Relaxed structures from a DFT study of interstitial Zn in C (Fd-3m)

They can include metastable forms and reference structures, such as a clean host or a free molecule. Learned potentials proposed many of the starting structures, and made any amorphous part.

A periodic cell (C128Zn), relaxed in DD-RSH-CAM with forces of up to 0.22 eV/Å left:
129
Lattice="7.1195 -7.1195 0 7.1195 0 7.1195 0 -7.1195 7.1195" pbc="T T T"
C 6.66 -5.77 1.311
C 4.898 -3.998 1.323
C 3.118 -2.208 1.323
C 1.328 -0.427 1.317
C 7.554 -8.469 2.183
C 5.748 -6.714 2.153
C 3.966 -4.914 2.175
C 2.23 -3.102 2.217
C 4.732 -5.953 2.938
C 6.658 -7.633 3.027
C 8.431 -5.775 3.098
C 3.116 -3.997 3.105
C 1.332 -2.221 3.093
C 4.898 -2.202 3.104
C 3.11 -0.429 3.097
C 7.572 -6.831 3.901
Zn 5.682 -4.853 3.886
C 7.555 -10.23 3.98
C 5.755 -8.487 3.964
C 9.342 -8.451 3.986
C 3.945 -6.713 3.956
C 2.217 -4.882 3.984
C 3.982 -3.071 4.016
C 6.589 -6.303 4.788
C 6.661 -9.352 4.867
C 4.822 -7.63 4.863
C 8.459 -7.595 4.857
C 3.106 -5.77 4.868
C 10.223 -5.76 4.872
C 1.327 -3.994 4.872
C 8.537 -3.869 4.883
C 3.091 -2.193 4.872
C 6.672 -2.181 4.878
C 4.884 -0.417 4.873
C 6.878 -5.121 5.096
C 4.766 -3.836 5.051
C 9.317 -6.64 5.747
C 7.555 -12 5.762
C 5.773 -10.23 5.764
C 9.331 -10.222 5.764
C 3.976 -8.467 5.761
C 7.553 -8.467 5.761
C 11.103 -8.419 5.763
C 5.694 -6.825 5.777
C 2.218 -6.653 5.764
C 3.973 -4.862 5.792
C 5.758 -3.026 5.819
C 7.732 -4.62 5.943
C 8.443 -9.339 6.649
C 10.209 -7.536 6.641
C 4.893 -5.774 6.638
C 6.667 -11.114 6.652
C 4.887 -9.341 6.658
C 6.653 -7.594 6.663
C 3.111 -7.547 6.653
C 1.328 -5.767 6.654
C 12.004 -5.767 6.651
C 8.47 -5.724 6.677
C 3.088 -3.997 6.673
C 10.244 -3.977 6.663
C 6.68 -3.866 6.745
C 4.882 -2.164 6.677
C 8.463 -2.175 6.668
C 6.667 -0.417 6.655
C 7.556 -13.773 7.546
C 5.775 -12.001 7.543
C 9.335 -11.996 7.543
C 7.557 -10.222 7.538
C 11.109 -10.212 7.544
C 5.778 -8.451 7.549
C 9.325 -8.434 7.533
C 12.889 -8.428 7.543
C 4.001 -6.658 7.544
C 11.101 -6.657 7.528
C 7.54 -6.639 7.526
C 5.79 -4.865 7.54
C 4.01 -10.223 7.557
C 2.227 -8.422 7.554
C 9.348 -4.872 7.557
C 7.567 -3.042 7.596
C 8.467 -11.116 8.413
C 6.667 -9.311 8.417
C 10.221 -9.329 8.427
C 11.999 -7.572 8.398
C 4.892 -7.549 8.434
C 8.435 -7.536 8.416
C 3.108 -5.768 8.433
C 6.665 -5.76 8.43
C 10.206 -5.76 8.412
C 4.883 -3.99 8.428
C 6.669 -2.197 8.442
C 8.458 -3.976 8.45
C 9.337 -13.777 9.328
C 7.584 -11.981 9.298
C 11.112 -11.998 9.321
C 5.807 -10.192 9.311
C 9.336 -10.212 9.316
C 12.892 -10.226 9.317
C 4.003 -8.437 9.33
C 7.556 -8.419 9.312
C 11.103 -8.45 9.311
C 5.774 -6.652 9.32
C 9.32 -6.657 9.31
C 7.557 -4.875 9.323
C 6.843 -10.951 10.086
C 10.221 -11.109 10.209
C 11.993 -9.353 10.199
C 8.471 -9.285 10.209
C 10.193 -7.572 10.206
C 6.667 -7.537 10.21
C 4.885 -5.765 10.21
C 8.444 -5.766 10.21
C 6.665 -3.994 10.21
C 11.112 -13.771 11.102
C 9.332 -11.986 11.117
C 12.893 -12 11.102
C 11.109 -10.226 11.1
C 7.609 -10.146 11.085
C 5.778 -8.424 11.106
C 9.335 -8.428 11.095
C 7.556 -6.653 11.101
C 12.003 -11.113 11.99
C 10.235 -9.317 11.993
C 8.45 -7.538 11.993
C 6.667 -5.767 11.992
C 12.893 -13.771 12.882
C 11.116 -11.995 12.885
C 9.387 -10.163 12.893
C 7.56 -8.418 12.888

A periodic cell (C128Zn, charge -1, net moment 1 μB), relaxed in DD-RSH-CAM with forces of up to 0.20 eV/Å left:
129
Lattice="7.1195 -7.1195 0 7.1195 0 7.1195 0 -7.1195 7.1195" pbc="T T T"
C 6.662 -5.769 1.312
C 4.901 -3.997 1.324
C 3.119 -2.206 1.323
C 1.328 -0.424 1.318
C 7.553 -8.462 2.189
C 5.747 -6.71 2.158
C 3.974 -4.913 2.183
C 2.233 -3.101 2.22
C 6.659 -7.626 3.034
C 4.743 -5.944 2.952
C 8.427 -5.771 3.102
C 3.12 -3.995 3.108
C 1.334 -2.218 3.094
C 4.9 -2.203 3.103
C 3.11 -0.428 3.095
C 7.572 -6.82 3.909
Zn 5.723 -4.857 3.911
C 7.556 -10.23 3.979
C 5.752 -8.491 3.961
C 9.342 -8.448 3.988
C 3.944 -6.715 3.951
C 2.218 -4.882 3.982
C 3.982 -3.069 4.019
C 6.591 -6.311 4.796
C 6.66 -9.353 4.864
C 4.808 -7.649 4.858
C 8.46 -7.591 4.855
C 3.108 -5.771 4.866
C 10.224 -5.76 4.87
C 1.328 -3.994 4.871
C 8.53 -3.881 4.888
C 3.092 -2.19 4.867
C 6.67 -2.184 4.875
C 4.885 -0.417 4.871
C 4.763 -3.839 5.039
C 6.772 -5.179 5.296
C 9.319 -6.637 5.746
C 7.556 -12 5.761
C 5.772 -10.231 5.762
C 9.332 -10.221 5.762
C 3.967 -8.476 5.757
C 7.553 -8.467 5.757
C 11.104 -8.419 5.762
C 5.673 -6.857 5.751
C 2.217 -6.653 5.76
C 3.975 -4.858 5.787
C 5.758 -3.026 5.815
C 7.756 -4.601 5.935
C 8.443 -9.339 6.646
C 10.211 -7.533 6.641
C 4.894 -5.781 6.625
C 6.667 -11.114 6.651
C 4.884 -9.342 6.655
C 6.643 -7.598 6.651
C 3.109 -7.548 6.65
C 1.329 -5.767 6.652
C 12.005 -5.766 6.65
C 8.48 -5.711 6.675
C 3.09 -4 6.67
C 10.245 -3.973 6.661
C 4.887 -2.165 6.675
C 8.464 -2.171 6.668
C 6.668 -0.417 6.654
C 6.71 -3.854 6.752
C 7.555 -13.771 7.545
C 5.776 -12.001 7.544
C 9.336 -11.994 7.54
C 7.557 -10.222 7.536
C 11.112 -10.214 7.541
C 5.779 -8.45 7.543
C 9.325 -8.433 7.53
C 12.889 -8.426 7.543
C 4 -6.657 7.539
C 11.103 -6.655 7.53
C 7.537 -6.633 7.513
C 5.799 -4.864 7.533
C 4.011 -10.223 7.557
C 2.227 -8.42 7.553
C 9.355 -4.867 7.56
C 7.572 -3.026 7.606
C 8.468 -11.119 8.411
C 6.662 -9.31 8.412
C 10.222 -9.33 8.424
C 12.002 -7.569 8.4
C 4.891 -7.547 8.429
C 8.432 -7.533 8.409
C 3.107 -5.768 8.43
C 6.666 -5.757 8.424
C 10.211 -5.755 8.416
C 4.887 -3.991 8.423
C 6.672 -2.189 8.447
C 8.461 -3.97 8.453
C 9.334 -13.773 9.33
C 7.583 -11.973 9.297
C 11.113 -11.998 9.317
C 5.813 -10.19 9.305
C 9.336 -10.213 9.314
C 12.893 -10.226 9.315
C 4.006 -8.436 9.328
C 7.554 -8.42 9.308
C 11.103 -8.45 9.309
C 5.776 -6.652 9.316
C 9.32 -6.657 9.306
C 7.559 -4.874 9.32
C 6.834 -10.957 10.08
C 10.22 -11.111 10.207
C 11.993 -9.356 10.196
C 8.467 -9.29 10.209
C 10.19 -7.572 10.203
C 6.668 -7.537 10.206
C 4.886 -5.765 10.207
C 8.445 -5.765 10.207
C 6.666 -3.993 10.207
C 11.113 -13.771 11.1
C 9.328 -11.987 11.118
C 12.894 -11.999 11.099
C 7.602 -10.156 11.08
C 11.107 -10.227 11.098
C 5.779 -8.424 11.103
C 9.332 -8.43 11.092
C 7.556 -6.652 11.098
C 12.003 -11.113 11.988
C 10.229 -9.322 11.993
C 8.449 -7.539 11.99
C 6.667 -5.766 11.989
C 12.894 -13.771 12.881
C 11.116 -11.994 12.883
C 9.383 -10.164 12.887
C 7.559 -8.419 12.885

A periodic cell (C128Zn, charge -2), relaxed in DD-RSH-CAM with forces of up to 0.24 eV/Å left:
129
Lattice="7.1195 -7.1195 0 7.1195 0 7.1195 0 -7.1195 7.1195" pbc="T T T"
C 6.664 -5.769 1.312
C 4.899 -3.997 1.326
C 3.119 -2.205 1.322
C 1.329 -0.422 1.319
C 7.552 -8.454 2.195
C 5.748 -6.706 2.162
C 3.978 -4.914 2.188
C 2.233 -3.099 2.22
C 6.662 -7.617 3.043
C 4.749 -5.94 2.957
C 8.429 -5.771 3.103
C 3.122 -3.991 3.108
C 1.334 -2.215 3.096
C 4.898 -2.203 3.102
C 3.11 -0.426 3.095
C 7.577 -6.807 3.919
C 3.946 -6.716 3.948
Zn 5.746 -4.866 3.942
C 7.557 -10.231 3.979
C 5.751 -8.493 3.96
C 9.341 -8.444 3.99
C 2.222 -4.882 3.981
C 3.979 -3.062 4.022
C 6.604 -6.303 4.817
C 6.661 -9.354 4.863
C 4.803 -7.669 4.853
C 8.461 -7.587 4.853
C 3.112 -5.772 4.865
C 10.223 -5.76 4.868
C 1.332 -3.995 4.87
C 8.527 -3.895 4.879
C 3.09 -2.185 4.865
C 6.671 -2.185 4.875
C 4.885 -0.418 4.87
C 4.761 -3.826 5.024
C 6.688 -5.22 5.457
C 5.666 -6.89 5.732
C 9.319 -6.636 5.747
C 7.557 -11.999 5.76
C 5.772 -10.232 5.761
C 9.336 -10.222 5.762
C 3.959 -8.484 5.755
C 7.552 -8.468 5.756
C 11.105 -8.418 5.763
C 2.219 -6.654 5.758
C 3.989 -4.857 5.777
C 5.762 -3.028 5.812
C 7.762 -4.599 5.919
C 8.444 -9.34 6.644
C 6.633 -7.608 6.643
C 10.212 -7.532 6.641
C 4.923 -5.778 6.608
C 6.667 -11.114 6.651
C 4.88 -9.345 6.655
C 3.108 -7.549 6.651
C 1.331 -5.767 6.65
C 12.005 -5.765 6.651
C 8.484 -5.701 6.666
C 3.099 -4.005 6.665
C 10.243 -3.974 6.659
C 4.893 -2.168 6.674
C 8.464 -2.17 6.668
C 6.668 -0.416 6.652
C 6.725 -3.856 6.752
C 7.557 -13.771 7.544
C 5.776 -12 7.546
C 9.34 -11.994 7.537
C 7.557 -10.221 7.537
C 11.115 -10.215 7.541
C 5.776 -8.454 7.54
C 2.226 -8.42 7.549
C 9.324 -8.433 7.529
C 12.891 -8.425 7.543
C 3.994 -6.657 7.536
C 11.104 -6.654 7.532
C 7.53 -6.626 7.497
C 5.801 -4.858 7.534
C 4.008 -10.225 7.555
C 9.354 -4.864 7.557
C 7.574 -3.01 7.611
C 8.468 -11.121 8.408
C 6.657 -9.312 8.412
C 10.223 -9.329 8.422
C 12.006 -7.567 8.401
C 4.887 -7.546 8.425
C 8.428 -7.529 8.402
C 3.108 -5.77 8.428
C 6.666 -5.752 8.418
C 10.211 -5.751 8.416
C 4.889 -3.99 8.43
C 8.46 -3.963 8.452
C 6.673 -2.182 8.453
C 9.335 -13.769 9.33
C 7.583 -11.972 9.298
C 11.113 -11.997 9.316
C 5.813 -10.195 9.309
C 9.335 -10.213 9.311
C 12.893 -10.223 9.316
C 4.005 -8.434 9.327
C 7.553 -8.42 9.303
C 11.103 -8.448 9.307
C 9.319 -6.656 9.303
C 5.776 -6.649 9.31
C 7.558 -4.872 9.317
C 6.832 -10.963 10.082
C 10.22 -11.112 10.204
C 11.995 -9.355 10.194
C 8.464 -9.292 10.208
C 10.19 -7.572 10.202
C 6.666 -7.537 10.201
C 4.886 -5.765 10.203
C 8.446 -5.764 10.204
C 6.667 -3.991 10.207
C 11.115 -13.769 11.099
C 9.329 -11.987 11.111
C 12.894 -11.999 11.097
C 7.6 -10.163 11.077
C 11.106 -10.229 11.095
C 5.78 -8.425 11.102
C 9.329 -8.431 11.089
C 7.555 -6.652 11.094
C 12.004 -11.113 11.987
C 10.223 -9.328 11.992
C 8.448 -7.538 11.987
C 6.668 -5.766 11.988
C 12.893 -13.77 12.879
C 11.116 -11.995 12.881
C 9.376 -10.17 12.882
C 7.56 -8.418 12.883

A periodic cell (C128Zn, charge -4), relaxed in DD-RSH-CAM with forces of up to 0.15 eV/Å left:
129
Lattice="7.1195 -7.1195 0 7.1195 0 7.1195 0 -7.1195 7.1195" pbc="T T T"
C 6.664 -5.766 1.314
C 4.899 -3.994 1.325
C 3.115 -2.207 1.32
C 1.329 -0.424 1.32
C 7.548 -8.455 2.196
C 5.743 -6.705 2.164
C 3.976 -4.913 2.186
C 2.228 -3.1 2.216
C 4.733 -5.944 2.945
C 6.664 -7.613 3.053
C 8.43 -5.769 3.111
C 3.119 -3.989 3.107
C 1.334 -2.213 3.096
C 4.898 -2.198 3.1
C 3.107 -0.425 3.095
C 7.565 -6.806 3.936
C 3.951 -6.71 3.95
Zn 5.737 -4.848 3.929
C 7.556 -10.228 3.981
C 5.755 -8.489 3.964
C 9.336 -8.446 3.989
C 2.224 -4.879 3.981
C 3.97 -3.058 4.022
C 8.465 -7.589 4.849
C 6.589 -6.301 4.8
C 6.666 -9.353 4.864
C 4.816 -7.661 4.857
C 3.11 -5.766 4.865
C 10.225 -5.762 4.87
C 1.331 -3.992 4.869
C 8.527 -3.905 4.893
C 3.087 -2.182 4.862
C 6.67 -2.196 4.877
C 4.886 -0.422 4.87
C 4.738 -3.815 5.022
C 6.671 -5.183 5.452
C 5.693 -6.884 5.733
C 7.555 -11.999 5.761
C 5.774 -10.229 5.761
C 9.334 -10.218 5.763
C 3.964 -8.48 5.754
C 7.56 -8.467 5.756
C 11.107 -8.421 5.764
C 2.221 -6.656 5.759
C 9.331 -6.636 5.76
C 3.981 -4.846 5.772
C 5.758 -3.037 5.812
C 7.76 -4.625 5.931
C 8.447 -9.338 6.643
C 6.637 -7.591 6.648
C 3.107 -7.547 6.65
C 10.212 -7.532 6.639
C 4.935 -5.764 6.596
C 6.668 -11.113 6.651
C 4.883 -9.343 6.654
C 1.332 -5.768 6.651
C 12.006 -5.767 6.65
C 8.512 -5.726 6.669
C 3.099 -4.006 6.663
C 10.243 -3.976 6.659
C 6.718 -3.878 6.739
C 4.892 -2.169 6.672
C 8.461 -2.177 6.667
C 6.665 -0.419 6.652
C 7.554 -13.77 7.544
C 5.778 -12.001 7.545
C 9.339 -11.993 7.537
C 7.558 -10.218 7.536
C 11.114 -10.217 7.543
C 2.223 -8.42 7.55
C 5.782 -8.45 7.537
C 9.326 -8.434 7.53
C 12.888 -8.426 7.542
C 3.994 -6.653 7.533
C 11.104 -6.654 7.532
C 7.532 -6.627 7.493
C 5.8 -4.862 7.53
C 4.008 -10.224 7.553
C 9.359 -4.878 7.551
C 7.568 -3.016 7.607
C 8.468 -11.123 8.409
C 6.654 -9.31 8.408
C 10.221 -9.33 8.424
C 12.011 -7.567 8.403
C 4.889 -7.544 8.421
C 8.436 -7.529 8.406
C 3.108 -5.772 8.427
C 6.669 -5.755 8.41
C 10.212 -5.747 8.414
C 4.886 -3.99 8.432
C 8.457 -3.96 8.45
C 6.671 -2.187 8.45
C 9.331 -13.768 9.332
C 7.581 -11.969 9.299
C 11.111 -11.997 9.317
C 5.816 -10.19 9.304
C 9.336 -10.214 9.313
C 12.893 -10.224 9.314
C 4.005 -8.432 9.326
C 7.557 -8.422 9.305
C 11.105 -8.447 9.31
C 9.319 -6.657 9.305
C 5.777 -6.649 9.305
C 7.559 -4.87 9.316
C 6.833 -10.961 10.072
C 10.22 -11.117 10.209
C 12 -9.353 10.197
C 8.464 -9.297 10.213
C 10.192 -7.57 10.208
C 6.667 -7.537 10.202
C 4.885 -5.766 10.205
C 8.444 -5.765 10.205
C 6.669 -3.993 10.206
C 11.113 -13.769 11.098
C 9.331 -11.995 11.112
C 12.897 -12 11.096
C 7.597 -10.175 11.083
C 11.107 -10.226 11.098
C 5.779 -8.427 11.102
C 9.33 -8.434 11.091
C 7.555 -6.654 11.093
C 12.005 -11.111 11.988
C 10.226 -9.327 11.997
C 8.449 -7.542 11.989
C 6.668 -5.766 11.988
C 12.896 -13.772 12.882
C 11.112 -11.997 12.884
C 9.377 -10.169 12.887
C 7.559 -8.426 12.883

A periodic cell (C128Zn, charge -3, net moment 1 μB), relaxed in DD-RSH-CAM with forces of up to 0.12 eV/Å left:
129
Lattice="7.1195 -7.1195 0 7.1195 0 7.1195 0 -7.1195 7.1195" pbc="T T T"
C 6.664 -5.768 1.315
C 4.899 -3.996 1.325
C 3.117 -2.205 1.32
C 1.328 -0.423 1.32
C 7.549 -8.454 2.196
C 5.744 -6.704 2.166
C 3.975 -4.915 2.185
C 2.23 -3.099 2.218
C 4.735 -5.942 2.946
C 6.664 -7.613 3.051
C 8.427 -5.771 3.108
C 3.119 -3.99 3.107
C 1.333 -2.213 3.095
C 4.897 -2.2 3.1
C 3.108 -0.425 3.095
C 7.567 -6.803 3.933
C 3.951 -6.712 3.948
Zn 5.732 -4.848 3.927
C 7.557 -10.229 3.98
C 5.754 -8.489 3.963
C 9.338 -8.443 3.99
C 2.222 -4.881 3.981
C 3.971 -3.058 4.021
C 6.587 -6.298 4.8
C 6.664 -9.352 4.864
C 4.814 -7.663 4.857
C 8.465 -7.586 4.853
C 3.112 -5.769 4.864
C 10.224 -5.762 4.869
C 1.331 -3.993 4.87
C 8.528 -3.905 4.889
C 3.086 -2.181 4.862
C 6.67 -2.193 4.876
C 4.885 -0.42 4.871
C 4.741 -3.814 5.021
C 6.67 -5.18 5.445
C 5.688 -6.885 5.731
C 7.556 -11.999 5.761
C 5.774 -10.23 5.761
C 9.335 -10.22 5.762
C 3.963 -8.48 5.754
C 7.557 -8.466 5.758
C 11.105 -8.42 5.764
C 2.22 -6.654 5.758
C 9.326 -6.639 5.753
C 3.986 -4.85 5.772
C 5.758 -3.035 5.81
C 7.763 -4.623 5.929
C 8.446 -9.339 6.644
C 6.638 -7.599 6.646
C 10.214 -7.533 6.641
C 4.936 -5.767 6.596
C 6.667 -11.114 6.652
C 4.883 -9.343 6.655
C 3.109 -7.547 6.65
C 1.332 -5.767 6.651
C 12.005 -5.766 6.651
C 8.5 -5.716 6.669
C 3.1 -4.006 6.664
C 10.243 -3.975 6.66
C 6.719 -3.874 6.742
C 4.893 -2.17 6.672
C 8.462 -2.175 6.668
C 6.668 -0.419 6.653
C 7.555 -13.771 7.545
C 5.777 -12.001 7.546
C 9.34 -11.993 7.537
C 7.558 -10.22 7.537
C 11.114 -10.216 7.542
C 5.781 -8.451 7.538
C 2.225 -8.421 7.548
C 9.326 -8.434 7.53
C 12.889 -8.427 7.542
C 3.995 -6.655 7.533
C 11.105 -6.655 7.533
C 7.534 -6.628 7.496
C 5.801 -4.861 7.531
C 4.009 -10.224 7.554
C 9.356 -4.873 7.554
C 7.57 -3.016 7.607
C 8.468 -11.122 8.409
C 6.655 -9.311 8.411
C 10.223 -9.33 8.424
C 12.009 -7.568 8.403
C 4.888 -7.545 8.422
C 8.432 -7.531 8.406
C 3.108 -5.772 8.427
C 6.668 -5.753 8.414
C 10.211 -5.748 8.416
C 4.888 -3.99 8.432
C 8.459 -3.964 8.449
C 6.673 -2.185 8.451
C 9.332 -13.768 9.332
C 7.581 -11.971 9.301
C 11.112 -11.997 9.316
C 5.815 -10.192 9.307
C 9.335 -10.214 9.314
C 12.893 -10.224 9.316
C 4.005 -8.432 9.326
C 7.554 -8.423 9.305
C 11.105 -8.448 9.31
C 9.32 -6.656 9.305
C 5.778 -6.649 9.307
C 7.559 -4.872 9.316
C 6.833 -10.96 10.075
C 10.22 -11.115 10.207
C 11.998 -9.354 10.197
C 8.463 -9.296 10.213
C 10.191 -7.571 10.207
C 6.667 -7.538 10.202
C 4.887 -5.766 10.203
C 8.445 -5.764 10.205
C 6.668 -3.992 10.206
C 11.114 -13.771 11.099
C 9.329 -11.991 11.114
C 12.895 -11.999 11.096
C 7.598 -10.172 11.082
C 11.107 -10.228 11.097
C 5.78 -8.427 11.102
C 9.33 -8.434 11.091
C 7.555 -6.653 11.094
C 12.005 -11.113 11.988
C 10.225 -9.327 11.995
C 8.448 -7.541 11.988
C 6.668 -5.766 11.988
C 12.894 -13.772 12.88
C 11.116 -11.995 12.882
C 9.377 -10.172 12.883
C 7.559 -8.423 12.883

A periodic cell (C128Zn, charge +1, net moment 1 μB), relaxed in r2SCAN:
129
Lattice="7.1195 -7.1195 0 7.1195 0 7.1195 0 -7.1195 7.1195" pbc="T T T"
C 4.895 -4.005 1.347
C 3.122 -2.229 1.34
C 6.685 -5.793 1.354
C 1.352 -0.453 1.356
C 7.568 -8.456 2.233
C 5.783 -6.676 2.235
C 4 -4.898 2.233
C 2.228 -3.119 2.23
C 6.676 -7.562 3.118
C 4.894 -5.786 3.12
C 8.445 -5.784 3.113
C 3.115 -4.01 3.121
C 6.671 -4.007 3.118
C 1.34 -2.228 3.121
C 4.894 -2.236 3.116
C 3.095 -0.466 3.099
C 7.566 -10.228 4.003
C 9.335 -8.463 4.008
C 5.779 -8.443 4
C 4.001 -6.674 4.007
C 7.558 -6.674 4.007
C 2.224 -4.9 4.011
C 5.78 -4.896 4.007
C 4 -3.122 4.009
C 6.677 -9.333 4.887
C 4.894 -7.56 4.895
C 8.445 -7.57 4.896
C 3.118 -5.788 4.9
C 6.672 -5.785 4.896
C 10.154 -5.785 4.896
C 1.335 -4.016 4.898
C 4.893 -4.009 4.897
C 8.445 -4.002 4.895
C 3.105 -2.238 4.899
C 6.685 -2.242 4.904
C 4.904 -0.561 4.927
C 7.621 -12.042 5.832
C 5.781 -10.212 5.766
C 9.333 -10.241 5.783
C 4.002 -8.451 5.783
C 7.556 -8.453 5.783
C 11.108 -8.484 5.801
C 2.243 -6.686 5.796
C 5.78 -6.673 5.784
C 9.316 -6.684 5.794
C 4.001 -4.896 5.784
C 7.558 -4.896 5.785
C 5.783 -3.124 5.787
C 6.668 -11.141 6.664
C 4.894 -9.34 6.673
C 8.444 -9.346 6.671
C 3.126 -7.568 6.679
C 6.669 -7.563 6.674
C 10.226 -7.568 6.679
C 1.376 -5.788 6.715
C 4.893 -5.784 6.671
C 8.444 -5.784 6.681
C 3.109 -4.006 6.67
C 6.676 -4.007 6.674
C 10.215 -3.988 6.697
C 4.896 -2.237 6.683
C 8.472 -2.246 6.683
C 12.024 -5.816 6.793
C 6.74 -0.546 6.776
C 7.596 -13.812 7.607
C 5.789 -12.016 7.593
C 9.345 -12.016 7.571
C 4.008 -10.233 7.571
C 7.549 -10.236 7.559
C 11.112 -10.228 7.551
C 2.235 -8.461 7.572
C 5.778 -8.453 7.563
C 9.329 -8.455 7.566
C 12.912 -8.486 7.597
C 4.002 -6.673 7.561
C 7.556 -6.673 7.564
C 11.108 -6.691 7.595
C 5.779 -4.889 7.553
C 9.335 -4.897 7.574
C 7.568 -3.123 7.567
C 8.442 -11.124 8.449
C 10.225 -9.338 8.449
C 3.093 -5.778 8.431
C 6.677 -5.776 8.444
C 4.885 -3.98 8.417
C 6.68 -2.218 8.449
C 6.667 -9.343 8.454
C 4.894 -7.562 8.45
C 8.444 -7.56 8.458
C 12.015 -7.571 8.468
C 10.225 -5.787 8.469
C 8.459 -4.01 8.459
C 9.339 -13.793 9.344
C 7.559 -12.015 9.349
C 11.061 -11.985 9.268
C 5.78 -10.236 9.347
C 9.317 -10.223 9.333
C 12.911 -10.182 9.293
C 4.007 -8.461 9.343
C 7.549 -8.448 9.347
C 11.112 -8.44 9.339
C 5.781 -6.656 9.322
C 7.566 -4.892 9.339
C 9.333 -6.673 9.352
C 4.847 -5.702 10.061
C 10.201 -11.102 10.213
C 8.442 -9.338 10.235
C 12.003 -9.306 10.211
C 10.228 -7.559 10.237
C 8.454 -5.787 10.247
C 6.706 -3.925 10.155
C 6.667 -7.553 10.252
C 12.728 -11.666 10.777
C 11.036 -13.827 11.086
C 9.315 -12.002 11.113
C 7.558 -10.237 11.125
C 11.061 -10.158 11.095
C 5.789 -8.483 11.127
C 9.344 -8.461 11.127
C 7.621 -6.722 11.152
Zn 12.367 -12.837 11.946
C 11.967 -10.951 11.931
C 10.213 -9.32 12.008
C 8.495 -7.604 12.019
C 6.96 -5.992 12.223
C 11.035 -11.976 12.938
C 9.339 -10.234 12.904
C 7.596 -8.497 12.923
C 13.046 -13.968 13.082

A periodic cell (C128Zn, charge +1, net moment 1 μB), relaxed in r2SCAN with forces of up to 0.12 eV/Å left:
129
Lattice="7.1195 -7.1195 0 7.1195 0 7.1195 0 -7.1195 7.1195" pbc="T T T"
C 4.867 -4.009 1.218
C 6.657 -5.777 1.347
C 3.111 -2.216 1.33
C 1.332 -0.434 1.339
C 3.827 -5.033 2.054
C 7.555 -8.444 2.226
C 5.756 -6.732 2.178
C 2.192 -3.099 2.208
C 4.693 -6.061 2.916
C 6.664 -7.563 3.114
C 8.466 -5.787 3.123
C 2.997 -4.013 3.085
C 1.321 -2.214 3.112
C 4.894 -2.144 3.112
C 3.109 -0.434 3.115
Zn 4.963 -4.347 3.179
C 6.847 -3.957 3.191
C 7.556 -10.23 4.002
C 5.778 -8.454 4
C 9.333 -8.447 4.003
C 3.956 -6.731 3.98
C 7.569 -6.678 4.008
C 2.195 -4.902 4.004
C 3.967 -3.028 4.041
C 6.122 -4.729 4.349
C 6.67 -9.342 4.89
C 4.893 -7.562 4.884
C 8.453 -7.567 4.89
C 3.125 -5.778 4.879
C 10.237 -5.784 4.893
C 1.324 -4.004 4.895
C 8.492 -3.994 4.918
C 3.094 -2.204 4.912
C 6.694 -2.193 4.915
C 4.894 -0.435 4.897
C 6.757 -5.817 4.977
C 4.974 -3.961 5.07
C 7.561 -12.011 5.782
C 5.78 -10.23 5.777
C 9.336 -10.239 5.786
C 7.559 -8.458 5.78
C 11.123 -8.451 5.785
C 4.004 -8.444 5.777
C 2.228 -6.662 5.783
C 5.786 -6.677 5.791
C 9.341 -6.678 5.777
C 4.02 -4.894 5.807
C 7.615 -4.904 5.837
C 5.81 -3.056 5.861
C 6.676 -11.122 6.664
C 4.892 -9.332 6.661
C 8.452 -9.349 6.671
C 3.119 -7.554 6.672
C 6.672 -7.567 6.672
C 10.228 -7.58 6.654
C 1.335 -5.777 6.676
C 4.903 -5.787 6.687
C 8.463 -5.788 6.681
C 12.006 -5.793 6.658
C 3.117 -4.003 6.68
C 6.699 -3.994 6.712
C 10.228 -4.004 6.662
C 4.902 -2.203 6.698
C 8.46 -2.215 6.68
C 6.674 -0.433 6.68
C 5.781 -12.02 7.536
C 3.987 -10.218 7.534
C 11.105 -6.706 7.523
C 9.312 -4.903 7.534
C 7.559 -13.781 7.571
C 9.343 -12.01 7.565
C 7.566 -10.238 7.557
C 11.124 -10.233 7.569
C 9.337 -8.464 7.558
C 12.899 -8.456 7.559
C 2.221 -8.441 7.563
C 5.782 -8.445 7.554
C 4.005 -6.668 7.566
C 7.556 -6.678 7.563
C 5.788 -4.89 7.576
C 7.568 -3.104 7.579
C 6.694 -9.322 8.432
C 4.895 -7.554 8.448
C 8.436 -7.579 8.448
C 12.011 -7.603 8.416
C 10.136 -5.847 8.356
C 8.442 -4.004 8.447
C 8.46 -11.123 8.457
C 10.231 -9.354 8.451
C 3.116 -5.779 8.456
C 6.673 -5.784 8.457
C 4.896 -4.003 8.459
C 6.673 -2.218 8.46
C 9.343 -13.787 9.346
C 11.123 -12.011 9.345
C 9.346 -10.232 9.346
C 12.901 -10.232 9.345
C 5.823 -10.145 9.305
C 11.112 -8.473 9.334
C 3.993 -8.427 9.334
C 7.565 -8.45 9.344
C 5.782 -6.669 9.344
C 9.302 -6.705 9.328
C 7.554 -4.894 9.343
C 7.585 -12.013 9.362
C 10.239 -11.122 10.235
C 8.477 -9.323 10.241
C 12.011 -9.347 10.231
C 6.677 -7.555 10.234
C 10.195 -7.604 10.232
C 4.895 -5.781 10.234
C 8.437 -5.794 10.227
C 6.671 -4.002 10.234
C 11.122 -13.788 11.122
C 9.354 -12.01 11.129
C 12.9 -12.011 11.122
C 11.123 -10.232 11.123
C 9.337 -8.456 11.121
C 5.793 -8.426 11.135
C 7.558 -6.67 11.123
C 7.638 -10.175 11.152
C 12.014 -11.121 12.01
C 10.239 -9.338 12.013
C 8.459 -7.552 12.014
C 6.673 -5.78 12.013
C 12.901 -13.79 12.901
C 11.121 -12.013 12.895
C 9.356 -10.224 12.909
C 7.573 -8.429 12.915
